Calculated properties

Formula, Symmetry, System, measured, Functional, Remark, ΔH_f [eV/atom]
Zr2CoFeIn, Cmmm, -, -, PBEsol, -, -0.3
In6Te3Se2S, "Cm, monoclinic", -, -, PBE+D3(BJ), -, -0.4
IrCuAl2, P63mc, -, -, PET-OMat-S (machine-learned potential), -, -0.5
ZrRuV, "P-62m, hexagonal", -, -, vdW-DF-C09, doubtful: it includes the strain energy of another functional's geometry, -0.2
Mo2Pt3Pd, "Pmm2, orthorhombic", -, -, PET-OMat-S (machine-learned potential), -, -0.3
Ta2S5, "C2/m, monoclinic", -, -, PBE+D3(BJ), -, -0.9
CoCuSi2, Pmn21, -, -, PBEsol, -, -0.3
PtSeTe, "P3m1, trigonal", -, -, LDA, doubtful: it includes the strain energy of another functional's geometry, -0.4
Ca3GeS, "Imma, orthorhombic", -, -, PBEsol, -, -1.1
In3Al2GaN6, "P31m, trigonal", -, -, LDA, -, -0.7
HfZrS4, P2/m, -, -, optB88-vdW, -, -1.9
cubic strontium nickel tungstate, "Fm-3m, cubic", -, -, PBEsol, -, -2.4
ordered Zr0.5Ti0.5SnS4, -, sheet, -, LAK, doubtful: it includes the strain energy of another functional's geometry, -1.0
yttrium orthotantalate, "P21, monoclinic", -, "YTaO4 (M' monoclinic, P2/c): formation enthalpy = -2067 kJ/mol (powder, 298 K, oxide melt solution calorimetry with literature oxide enthalpies)", PBEsol, -, -3.3
ordered MgSn0.5Ge0.5O3, "R3, rhombohedral", -, -, PBEsol, -, -2.1
BeGePAs, R3m, -, -, r²SCAN+D3(BJ), doubtful: it includes the strain energy of another functional's geometry, -0.2
Sc5GaN6, "C2/m, monoclinic", -, -, vdW-DF2, doubtful: it includes the strain energy of another functional's geometry, -1.8
Li2KAgF4, "I-4, tetragonal", -, -, r2SCAN, doubtful: it includes the strain energy of another functional's geometry, -2.6
Y3ScIn2N6, "Pmmm, orthorhombic", -, -, MACE-MPA-0 (machine-learned potential), -, -1.1
ordered Mg0.5Hg0.5Se0.5Te0.5, "R3m, rhombohedral", -, -, PBE, doubtful: it includes the strain energy of another functional's geometry, -0.6
Cd6Mg5HgS6Te6, "P31m, trigonal", -, -, r2SCAN, -, -0.8
Ge3SSeTe, "Cm, monoclinic", -, -, PBEsol, doubtful: it includes the strain energy of another functional's geometry, -0.2
Sb2SeTe2, "Pm, monoclinic", -, -, MACE-MPA-0 (machine-learned potential), doubtful: it includes the strain energy of another functional's geometry, -0.2
ordered NiGe0.5Si0.5, "Pmc21, orthorhombic", -, -, BLYP, doubtful: it includes the strain energy of another functional's geometry, -0.1